{"compound": "Co₂Pt₃Si₁₀", "space_group": "I4/mmm, No. 139", "system": "under 3 GPa", "method": "GGA-PBEsol", "volume per atom [A^3/atom]": 14}
{"compound": "TaWS₄", "space_group": "P-6m2, No. 187", "method": "rev-vdW-DF2", "volume per atom [A^3/atom]": 19}
{"compound": "Mg₂Mn₂OF₆", "space_group": "Fd-3m, No. 227", "method": "PBE+U", "volume per atom [A^3/atom]": 12}
{"compound": "nitratine (NaNO₃)", "space_group": "R-3c, No. 167", "method": "GGA-PBEsol", "volume per atom [A^3/atom]": 13, "measured": "volume = 12.50 Å³/atom (diffraction)"}
{"compound": "SrMnSn₂", "space_group": "I4/mmm, No. 139", "method": "DFT-LDA", "remark": "not the ground state; doubtful", "volume per atom [A^3/atom]": 25}
{"compound": "ordered PbS₀.₇₅Se₀.₂₅", "space_group": "Pmmm, No. 47", "system": "biaxial ε_∥ = -3.6%, (001) plane", "method": "GGA-PBEsol", "volume per atom [A^3/atom]": 25}
{"compound": "ordered YAlGe₀.₇₅Si₀.₂₅", "space_group": "Amm2, No. 38", "system": "biaxial ε_∥ = +2%, (001) plane", "method": "PET-MAD-S 1.6 (machine-learned potential)", "volume per atom [A^3/atom]": 21}
{"compound": "BaSrTi2O6", "space_group": "Amm2", "method": "r²SCAN", "volume per atom [A^3/atom]": 12}
{"compound": "Nb₂WCN₂", "space_group": "Imm2, No. 44", "method": "SevenNet-l3i5 (machine-learned potential)", "volume per atom [A^3/atom]": 11}
{"compound": "Si₃GeSn₂", "space_group": "Imm2, No. 44", "system": "-0.8% strain applied along the [001] axis", "method": "GFN1-xTB (tight binding)", "volume per atom [A^3/atom]": 25}
{"compound": "ordered Ba₀.₅Ca₀.₅HfO₃", "space_group": "P4/mmm, No. 123", "method": "r²SCAN", "volume per atom [A^3/atom]": 14}
{"compound": "PbTaNb₂O₆", "space_group": "Amm2, No. 38", "method": "MACE-MPA-0 (machine-learned potential)", "volume per atom [A^3/atom]": 13}
{"compound": "Ta₂VC₃", "space_group": "P-3m1, No. 164", "system": "-0.8% strain applied along the [0001] axis", "method": "GGA-PBE", "volume per atom [A^3/atom]": 10}
{"compound": "hcp Ni", "space_group": "P6₃/mmc, No. 194", "method": "DFT-LDA", "volume per atom [A^3/atom]": 10, "measured": "Ni (Fm-3m): volume = 10.94 Å³/atom (diffraction)"}
{"compound": "hcp Cu", "space_group": "P6₃/mmc, No. 194", "system": "under 9 GPa", "method": "GFN1-xTB (tight binding)", "volume per atom [A^3/atom]": 13, "measured": "Cu (Fm-3m) at ambient pressure: volume = 11.60 Å³/atom (diffraction)"}
{"compound": "ScBN₂", "space_group": "P3m1, No. 156", "method": "MACE-MPA-0 (machine-learned potential)", "volume per atom [A^3/atom]": 10}
{"compound": "cubic spinel Ge₃N₄", "system": "biaxial ε_∥ = -0.75%, (001) plane", "method": "PBE+D3(BJ)", "volume per atom [A^3/atom]": 10}
{"compound": "ordered Hg₀.₅Cd₀.₅Se₀.₅Te₀.₅", "space_group": "P3m1, No. 156", "method": "DFT-LDA", "volume per atom [A^3/atom]": 30}
{"compound": "ordered InAl₀.₅Ga₀.₅O₃", "space_group": "R3, No. 146", "system": "biaxial ε_∥ = -1%, (0001) plane", "method": "GGA-PBEsol", "volume per atom [A^3/atom]": 11}
{"compound": "zinc-blende GaAs", "system": "+4.5% strain applied along the [110] axis", "method": "GFN1-xTB (tight binding)", "volume per atom [A^3/atom]": 25, "measured": "unstrained GaAs (F-43m): volume = 22.59 Å³/atom (diffraction)"}
{"compound": "CaHfRu₄Ge₄", "space_group": "C2/m, No. 12", "method": "GGA-PBE", "volume per atom [A^3/atom]": 18}
{"compound": "NaNbN₂", "space_group": "R-3m, No. 166", "system": "+1% strain applied along the [1-100] axis", "method": "GGA-PBE", "volume per atom [A^3/atom]": 12}
{"compound": "ordered In₁.₅Al₀.₅SbBi", "space_group": "Cm, No. 8", "method": "PET-OMat-S (machine-learned potential)", "volume per atom [A^3/atom]": 37}
{"compound": "ZnSiO₃", "space_group": "Imm2, No. 44", "system": "biaxial ε_∥ = -2.4%, (100) plane", "method": "rigid-ion Morse (force field)", "volume per atom [A^3/atom]": 9, "measured": "unstrained ZnSiO3 (C2/c): volume = 11.05 Å³/atom (diffraction)"}